Crystal	Space group	System	Theory	Remark	Result	experiment
the gas-phase dissociative electron attachment e⁻ + CCl2Br2 → CClBr2 + Cl⁻	-	-	B2GP-PLYP-D3(BJ)//ωB97X-D3(BJ)	not checked against measurements	thermochemical threshold energy at 0 K -0.68 eV	-
ligand exchange reaction [Ga(H2O)6]³⁺ + C3H3N2⁻ → [Ga(C3H4N2)(OH)(H2O)4]²⁺ + H2O in water	-	ligand, in any protonation state: pyrazole	ωB97M-V/SMD//B3LYP-D4 with 12 explicit outer waters plus a DLPNO-CCSD(T) correction found without them	the same calculation in ωB97M-V/SMD missed its lab check; the method's mean absolute error on like measurements is 2.3 log units	log10 of the binding constant at 25 °C 14.1	-
Ga–O bond cleavage in Ga(OH)2(H2O)-OGa(OH)2(H2O) (a cluster model of Ga2O3) by HF2⁻ in aqueous solution	-	3 additional explicit water molecules, 1 M etchant, pathway in which the metal first binds the incoming group	r²SCAN-D4/SMD//B3LYP-D4	this method missed its lab check; includes the metal's uptake of water; the metal may hold too few waters; forms with a further bridge, which can be much lower, were left out	Gibbs energy of the reactant complex relative to the separated reactants (25 °C) -12.7 kJ/mol; Gibbs energy of the first intermediate relative to the separated reactants (with the bond whole and a new group other than water on the metal, 25 °C) -24.3 kJ/mol; Gibbs energy of the second intermediate relative to the separated reactants (with the bond whole and a new group other than water on the metal, 25 °C) -47.4 kJ/mol; Gibbs energy of the product complex relative to the separated reactants (25 °C) -29.1 kJ/mol	-
the gas-phase dissociative ionization e⁻ + BiOCl → BiO⁺ + Cl + 2 e⁻	-	-	PBE0-D3(BJ)//ωB97X-D3(BJ)	not checked against measurements	thermochemical threshold energy at 0 K 11.19 eV	-
amorphous InGaZnO4 with a low mass density of 5.53 g cm⁻³	-	Ga atom (bonded to 4 O at 1.80 to 1.91 Å), defect-free, melt-quenched sample 1	HSE06 on r²SCAN geometries	such values missed their lab check; a learned potential made the glass	quadrupole coupling C_Q of ⁷¹Ga 20.4 MHz	-
cubic Mo	Im-3m, #229	Bi solute substituting for Mo at the screw dislocation with Burgers vector 1/2⟨111⟩, Burgers vector b = 1/2⟨111⟩, ξ = ⟨111⟩, linear defect density of 1 per 8.1 Å	PBEsol	-	distance from Bi to its nearest atom (in the bulk) 2.79 Å; Löwdin charge of Bi (in the bulk) -0.02 e	-
gas-phase reaction SnI4 + H2S → SnI3(SH) + HI	-	-	transition-state theory on PBE0-D3(BJ)	not checked against measurements; the barrier from the reactants' complex may be much higher	log10 of the rate per molecule in s⁻¹ under 100 Pa of the co-reactant (200 °C) -5.7; log10 of the rate per molecule in s⁻¹ under 100 Pa of the co-reactant (300 °C) -4.2; log10 of the rate per molecule in s⁻¹ under 100 Pa of the co-reactant (400 °C) -3.0	-
one Br atom on free-standing pristine monolayer h-BN	-	-	r²SCAN+rVV10	bonds of the sheet break open; the atom probably desorbs more easily than it passes	zero-point correction to the barrier to pass through the sheet from where it lands 0.02 eV	-
AlMe2Cl adsorbed on bare cubic TaN(100), distorted	-	intact molecule, surface coverage 0.65 nm^-2	rev-vdW-DF2	the same calculation in r2SCAN+rVV10 missed its lab check; the thin slab distorts; the surface is metastable, as it has a lower form	adsorption energy (against half a free [AlMe2Cl]2 molecule) -1.72 eV	-
model native oxide of Cu: Cu2O(100), bridging OH coverage 5.6 per nm²	-	tricarbonyl(trimethylenemethane)ruthenium adsorbed on a full inhibitor layer of (dimethylamino)trimethylsilane (bound by SiMe3(NMe2) + H* → SiC3H9* + C2H7N; 2.8 per nm²), less one molecule per cell,, at a gas pressure of 10 Pa, in a 1.43 nm² simulation cell	transition-state theory on r²SCAN+rVV10	not checked against measurements; with estimated vibrations	log10 of the equilibrium fractional coverage by the intact molecule, ignoring reactions (250 °C) -7.1	-
Si36O75H6 model of amorphous SiO2 with a 1:6 OH-to-Si ratio	-	reaction Si-OH + HF → Si-F + H2O of one molecule with one Si-OH bond, for a representative 1.61 Å bond between the Si under attack (bound to 4 O) and the leaving-group O (bound to 1 H and 1 Si, bond angle 119°)	r²SCAN+rVV10	barely checked against measurements; the glass is a bond-switching model; probably about 0.2 eV too low, to judge by coupled cluster on molecules; a higher saddle may lie on the way	transition-state energy (relative to the free gas and the empty glass) 0.65 eV; activation barrier (from the molecule's lowest state beside the bond) 1.07 eV	-
gaseous Se(NH2)(NEtMe)	-	name: amido(ethylmethylamido)selenium	ωB97M-V//ωB97X-D3(BJ)	the ion is at best metastable	Se 4p share of the extra electron's orbital in the fragmented anion 84 %; N 2p share of the extra electron's orbital in the fragmented anion 12 %; root-mean-square radius of the extra electron's orbital in the fragmented anion 1.8 Å	-
a-InGaZnO (In:Ga:Zn = 3:1:2)	-	O atom (bonded to 3 In at 2.03 to 2.20 Å), defect-free, melt-quenched sample 6	LAK on r²SCAN geometries	such values missed their lab check; a learned potential made the glass	quadrupole coupling C_Q of ¹⁷O 2.73 MHz	-
monoclinic ZrO2	-	substitutional Te impurity at the O site, O site in a shell of 4 Zr, mean radius 2.21 Å, charge states +4 and +3 with net moments of 0 μB and 1 μB respectively	HSE06	it has rearranged away from the named sites; one charge is never the lowest (negative U); an unsure charge correction	mass-weighted displacement ΔQ between the charge states (+4/+3) 3.61 amu^½ Å; largest displacement of an atom between the charge states (+4/+3) 0.26 Å	-
β-Si3N4	P63/m, #176	substitutional P impurity at the Si site next to H in an interstitial position, charge -1, spin 1/2, about C1 symmetry, nucleus: Si with 4 N at 1.73 to 1.75 Å, 2.91 Å from the atom with the most spin	HSE06	this charge is never the stable one	net spin on the atom (in its Voronoi cell) 0.015 electrons; net s spin on the atom (in its PAW sphere) 0.003 electrons; net p spin on the atom (in its PAW sphere) 0.005 electrons; net d spin on the atom (in its PAW sphere) 0.003 electrons	-
protolytic elimination of CH3CHCH2 from Co(CH2CHCH2)(CO)3 + CH3OH to form Co(CH3O)(CO)3 in the gas phase	-	-	transition-state theory with Eckart tunneling on ωB97M-V//ωB97X-D3(BJ)	this method missed its lab check on rates; needs a change of spin, so may be far slower	log10 of the reaction probability per collision (100 °C, triplet path, high-pressure limit) -16.6; log10 of the reaction probability per collision (200 °C, triplet path, high-pressure limit) -13.8; log10 of the reaction probability per collision (300 °C, triplet path, high-pressure limit) -11.9; log10 of the reaction probability per collision (400 °C, triplet path, high-pressure limit) -10.6	-
diamond cubic Si	Fd-3m, #227	substitutional S, net magnetization 1 μB (q = +1), 0 μB (q = 0)	HSE06	such barriers missed their lab check, and real ones can be far lower	Marcus capture barrier (electron capture at charge +1) 0.58 eV	-
hexagonal TaSi2	P6222, #180	migration of the Ge interstitial	optB86b-vdW on r²SCAN geometries	not checked against measurements	migration barrier (along [001]) 0.83 eV; migration barrier (in all three dimensions) 1.21 eV; solution energy at the highest saddle (against bulk Ge) 5.33 eV; energy of the true interstitial above the lowest form, where it takes a host atom's site 0.45 eV; migration barrier as a true interstitial, never resting on a host atom's site 1.57 eV	-
TiO2 (anatase, 8 f.u.) with Ti partially replaced by 1 In and 1 Sb	-	most stable arrangement identified, P1 cell fully relaxed at 0 GPa, ideal anatase axis convention with a ≤ b	LDA	the same calculation in r2SCAN+rVV10 missed its lab check; the cell is polar, so this may be a frozen ferroelectric's response	soft-mode frequency along a 43 cm-1; soft-mode frequency along b 50 cm-1; soft-mode frequency along c 292 cm-1; soft-mode share of the ionic permittivity along a 0.62; soft-mode share of the ionic permittivity along b 0.19; soft-mode share of the ionic permittivity along c 0.15	-
Hf2Si	I4/mcm	Si on Hf's site paired with one Hf vacancy	PBEsol + transition-state theory with r²SCAN vibrations	the same calculation in r2SCAN missed its lab check on diffusion in compounds; a lower path may exist	log10 of the defect's own diffusion coefficient in cm²/s at 300 °C (in the basal plane) -23.4	-
D019 Al3Y	P63/mmc, #194	-	r²SCAN	-	lattice constant a 6.297 Å; lattice constant c 4.571 Å	a = 6.276, c = 4.582 Å
a-InGaZnO (In:Ga:Zn = 1:1:4)	-	O atom (bonded to 1 In and 3 Zn; 3.09 Å from the defect) at an O vacancy holding one H (charge +1; as H on metal; the missing O was bonded to 4 Zn; nearest metals Zn at 2.0 Å, Zn at 2.0 Å, Zn at 2.0 Å, Zn at 3.0 Å and Zn at 3.4 Å)	LAK on r²SCAN geometries	such values missed their lab check; a learned potential made the glass	quadrupole coupling C_Q of ¹⁷O 2.73 MHz	-
a-InGaZnO (In:Ga:Zn = 1:2:1)	-	O atom (neighbours In at 2.05 Å (which has 5 O), In at 2.11 Å (5 O), In at 2.14 Å (4 O); 3.02 Å from the defect) at an O vacancy (charge 0; the missing O was bonded to 1 In and 2 Ga; nearest metals In at 1.6 Å, Ga at 1.7 Å, Ga at 2.9 Å, In at 3.1 Å and Zn at 3.4 Å), convolved with a 1 eV broadening function, energies calibrated on the observed peak of ZnO	LAK with a full core hole on r²SCAN geometries	not checked against measurements; a learned potential made the glass; includes a lasting rearrangement of the glass	peak cross-section of the O K-edge absorption (1st of 4 peaks) 1.08 Mb; peak cross-section of the O K-edge absorption (2nd of 4 peaks) 0.55 Mb; peak cross-section of the O K-edge absorption (3rd of 4 peaks) 0.69 Mb; peak cross-section of the O K-edge absorption (4th of 4 peaks) 0.67 Mb	-
gaseous NS⁻	-	triplet, anion of: nitrogen monosulfide	r²SCAN-D4//ωB97X-D3(BJ)	the singlet is spin-contaminated, so the true gap is probably about twice this	electronic energy of the singlet relative to the triplet 0.33 eV	-